orthorhombic Al2 La1 O6 Y1 (Imm2), at 9 GPa; LAK; calculated band gap 4.8 eV
rhombohedral Cu3 S3 Ta1 Te1 (R3m), +2% [11̄00] uniaxial strain, lateral dimensions fixed; HSE06; calculated band gap 2.5 eV
orthorhombic Ag1 Al2 Cu1 Se4 (Pmm2); B3LYP; calculated band gap 2.2 eV
orthorhombic Co1 Fe1 Ir8 (Cmmm); r²SCAN; calculated band gap 0.0 eV
trigonal O6 Ra1 Sb2 (P3̄1m), -1.5% equibiaxial strain in (0001); GGA-PBEsol; calculated band gap 3.0 eV
trigonal ordered GaP₀.₅As₀.₅ (P3m1), in the unit cell of In₂PAs; HSEsol; calculated band gap 0.0 eV [measured: unstrained GaP0.5As0.5 (alloy, F-43m): band gap 2.0 eV (300 K)]
tetragonal In1 Ni2 Pt1 (I4̄m2); PBEsol+DMFT; calculated band gap 0.0 eV
hexagonal Ce1 Ge1 Zn1 (P6₃/mmc); GGA-PBEsol; calculated band gap 0.0 eV
tetragonal TeO₂ (tellurium dioxide) (P4₂/mbc); HSE06+D3(BJ); calculated band gap 4.8 eV [measured: TeO2 (amorphous): optical gap 3.44 eV]
hexagonal Ba1 Hf1 Se3 (P6₃/mmc), in the unit cell of BaTiSe₃; GGA-PBEsol; calculated band gap 0.0 eV
rhombohedral Al1 Co2 Cu5 (R3̄m), +0.75% uniaxial strain parallel to [0001]; r²SCAN; calculated band gap 0.0 eV
Rb2CaSe2O8 (R-3m), -1.5% biaxial strain in the (0001) plane; DSH; calculated band gap 8.6 eV
BaPbSc4O8 (Pm); HSE06; calculated band gap 5.0 eV
orthorhombic Sc3 Zn5 (Cmmm); HSE06; calculated band gap 0.0 eV
hexagonal ordered Sr₁.₅Ca₁.₅As₂Bi (P6̄2m); LDA; calculated band gap 0.0 eV
ZrV3Se8 (R-3m); rev-vdW-DF2; calculated band gap 0.0 eV
trigonal Co1 Mo2 Ru7 (P3m1); PBEsol+DMFT; calculated band gap 0.0 eV
La2Y2In2O (I4/mmm); HSEsol; calculated band gap 0.0 eV
rhombohedral ScOF (scandium oxyfluoride) (R3̄m); HSE06; calculated band gap 6.3 eV
rhombohedral Ag1 I1 Ni2 O6 (R3), +1% equibiaxial strain in (0001); HISS (remark: not the ground state); calculated band gap 3.3 eV
β-tellurium trioxide, -2.4% uniaxial strain parallel to [0001]; HSE06; calculated band gap 3.1 eV [measured: unstrained TeO3 (R-3c): optical gap 3.1 eV (at an unstated temperature, by diffuse reflectance)]
Co3Pd2Fe3 (P3m1), on the lattice of Co3Pd2Ge3; HSE12s; calculated band gap 0.0 eV
monoclinic Mo1 O8 Ru1 W1 (Cm); mTASK; calculated band gap 0.0 eV
monoclinic ordered BiAlTe₁.₅S₁.₅ (Pm); rVV10; calculated band gap 0.4 eV